Computed values

GGA-PBE gives Li8VO6 [R-3] (remark: doubtful: the average over energy may be far from the value at the Fermi level itself, and can even change the other way) a N(E) within ~0.4 eV of E_F of 0.225 states/eV per atom.
PBE+D3(BJ) gives monoclinic Pt4SSe4Te3 [No. 6] (+2.4% [010]/[001] shear strain) an E(ε) − E(0) of 1.612 meV/atom and a shear component of the stress tensor of 1.030 GPa.
PET-OMat-S (machine-learned potential) gives CsCl-type ScAg a Voigt–Reuss–Hill shear modulus of 23.00 GPa, an E_Hill of 62.74 GPa, a stiffness matrix element C11 of 89.70 GPa, a stiffness matrix element C12 of 70.57 GPa, a stiffness matrix element C44 of 40.80 GPa and a Poisson's ratio (Hill) of 0.364.
Experiment gives NiPt (P4/mmm) a formation enthalpy of -19 kJ/mol (298 K, calorimetry). PET-OMat-S (machine-learned potential) gives hexagonal NiPt [No. 187] a formation energy per atom of -0.02 eV/atom.
In experiments on MoO3 (Pnma), the band gap is 2.9 eV (direct). PBE0 gives β′-molybdenum(VI) oxide [No. 14] a calculated energy band gap of 3.24 eV.
rSCAN gives monoclinic In3Al2BP6 [No. 8] (remark: doubtful: it includes the strain energy of another functional's geometry) a formation energy per atom of -0.33 eV/atom.
GGA-PBE gives monoclinic FeNiO2 [No. 12] (+1% isotropic strain within the (100) plane) a net magnetic moment μ of 0.00 μB per atom.
GGA-PBEsol predicts that CuPt-ordered GaAlAs2 [R3m] (at 0.5 GPa) (remark: without LO-TO splitting) has a highest optical phonon frequency at Γ of 361 cm-1.
When VNi2 (Immm) is measured, the volume is 11.57 Å³/atom (diffraction). PET-OMAD-S (machine-learned potential) gives Pt2Mo-type VNi2 [No. 71] a volume of 11.0 Å3/atom.
WC predicts that hexagonal AuAg3In2 [No. 187] has a N(E) within ~0.2 eV of E_F of 0.230 states/eV per atom.
PET-MAD-S 1.6 (machine-learned potential) gives rhombohedral Pb2SeTe [No. 166] a volume of 32.4 Å3/atom.
As measured, MgZn2O3 (alloy, P63mc) has a band gap of 3.99 eV (film, optical transmission). HSE06@PBE gives trigonal MgZn2O3 [No. 156] (at p = 16 GPa) a calculated energy band gap of 3.35 eV.
GFN1-xTB (tight binding) gives GeSi7 [Pmm2] (at 1 GPa) a lowest q = 0 optical phonon frequency ν_opt (minus sign if imaginary) of 90.75 cm-1.
PBE+D3(BJ) gives monoclinic HfZrTa2Se8 [No. 10] a formation energy per atom of -1.03 eV/atom.
GGA-PBEsol gives rhombohedral Zn5S2Te3 [No. 160] an orientationally averaged effective hole mass (harmonic average) of 0.198 m₀.
PBE+U predicts that Rb2V4O9 [P42/m] has a formation energy per atom of -2.46 eV/atom.
revTPSS gives GeSi3O8 [P321] (remark: doubtful: it includes the strain energy of another functional's geometry) a ΔE vs. P3 order of -7.015 meV/atom.
LDA predicts that cubic Rb4Br3Cl [No. 229] (in the Cs4Br3Cl lattice) has a direction-averaged optical dielectric constant of 2.791, a directionally averaged long-wavelength refractive index of 1.671 and a signed birefringence (n_ε − n_ω) of 0.000.
GGA-PBE predicts that rhombohedral Sn2GeSiO6 [No. 146] has an orientationally averaged effective hole mass (harmonic average) of 0.500 m₀.
PBE+D3(BJ) predicts that monoclinic WMoC2O2 [No. 8] has a formation energy per atom of -0.22 eV/atom.
GGA-PBEsol gives tetragonal lutetium tantalate [No. 119] a stiffness matrix element C13 of 128.0 GPa, a stiffness matrix element C33 of 195.7 GPa, a stiffness matrix element C44 of 11.57 GPa and a Poisson's ratio (Hill) of 0.404.
GGA-PBEsol gives monoclinic Zr6GaAl5 [No. 12] a N(E) within ~0.4 eV of E_F of 0.706 states/eV per atom.
GGA-PBE gives monoclinic PtNi3Ge2Si2 [No. 6] (-0.75% isotropic strain within the (001) plane) a N(E) within ~0.2 eV of E_F of 0.319 states/eV per atom, an E(ε) − E(0) of 1.277 meV/atom and a ⟨σ_∥⟩ (tension positive) of -1.863 GPa.
r²SCAN gives tetragonal tantalum dioxybromide [No. 123] a formation energy per atom of -2.35 eV/atom.
GGA-PBE gives tetragonal BaTi3O6 [No. 123] a net magnetic moment μ of 0.18 μB per atom.
PET-OMat-S (machine-learned potential) gives trigonal zinc silicon nitride [No. 156] a volume of 10.8 Å3/atom.
PBE+D3(BJ) gives monoclinic In4Al2P5Sb [No. 6] (uniaxial [001] strain of -1.5%) a volume of 24.9 Å3/atom.
GGA-PBE gives orthorhombic Al4P3As [No. 38] (+2% equibiaxial strain in (001), other strain components zero) (remark: without LO-TO splitting) a highest optical phonon frequency at Γ of 397 cm-1.
GGA-PBE predicts that hexagonal YAuO2 [No. 194] (+3% isotropic strain within the (0001) plane) has a calculated energy band gap of 2.71 eV.
PET-OMat-S (machine-learned potential) gives trigonal HgCd3S3Se [No. 156] (remark: without LO-TO splitting) a highest optical phonon frequency at Γ of 275 cm-1.
HSE06 gives a sheet of BiSbSe3 (-1.2% biaxial strain in its plane) (remark: doubtful) a valence band maximum below the vacuum level of 6.09 eV.
Measurements on unstrained AlTaO4 (alumotantite, Pbcn) find a density of 7.47 g/cm³. GGA-PBEsol predicts that monoclinic aluminum tantalate [No. 15] (+1.5% isotropic strain within the (001) plane) has a unit-cell edge length a of 6.424 Å, a b of 10.16 Å, a c-axis lattice parameter of 4.717 Å, a density ρ of 7.869 g/cc, a mean nearest-neighbour distance of 1.845 Å and a smallest first-neighbour distance of aluminum of 1.813 Å.